First-principles data

Calculations on orthorhombic CaB2C6 (space group #42) with r²SCAN yield a cell volume per atom of 11 A^3/atom.

Calculations on monoclinic MgB2O4 (magnesium metaborate) (space group #15) with r2SCAN+rVV10 yield a cell volume per atom of 8 A^3/atom.

Calculations on rhombohedral Ag3AuS2 (space group #166) with r2SCAN+rVV10 yield a cell volume per atom of 25 A^3/atom. As measured, Ag3AuS2 (P4132) has a volume of 19.13 Å³/atom (diffraction).

With HSE06, we obtain for monoclinic BiInS2 (space group #11) a cell volume per atom of 27 A^3/atom.

Calculations on tetragonal Ti4Ni4Ge7 (space group #139) with r²SCAN yield a cell volume per atom of 14 A^3/atom.

With r²SCAN, we obtain for Ti4CN (space group P21/c) a cell volume per atom of 13 A^3/atom.

With r²SCAN, we obtain for monoclinic Ni3Ir8 (space group #12) a cell volume per atom of 13 A^3/atom.

With r²SCAN, we obtain for tetragonal Na2Zn2O3 (space group #96) a cell volume per atom of 13 A^3/atom. Experiment gives Na2Zn2O3 (P21/c) a volume of 12.91 Å³/atom (diffraction).

Calculations on orthorhombic MgV2O5 (space group #59) with r2SCAN+U yield a cell volume per atom of 12 A^3/atom.

With r²SCAN, we obtain for orthorhombic RhPdSn (space group #62) a cell volume per atom of 16 A^3/atom.

Calculations on tetragonal AgIn3P2Te2 (space group #115) with r2SCAN+rVV10 yield a cell volume per atom of 29 A^3/atom.

With r2SCAN+U, we obtain for K3FeO3 (space group C2/m) a cell volume per atom of 18 A^3/atom. As measured, it has a volume of 18.04 Å³/atom (diffraction).

Calculations on monoclinic Ba3P2Se8 (space group #14) with r2SCAN+rVV10 yield a cell volume per atom of 29 A^3/atom.

Calculations on monoclinic ordered AgI1.5Br0.5 (space group #11) with rev-vdW-DF2 yield a cell volume per atom of 33 A^3/atom.

Calculations on C14 Laves phase ScTc2 (space group #194) with r²SCAN yield a cell volume per atom of 17 A^3/atom.

Calculations on monoclinic Bi5Fe2O12 (space group #12) with r²SCAN yield a cell volume per atom of 14 A^3/atom.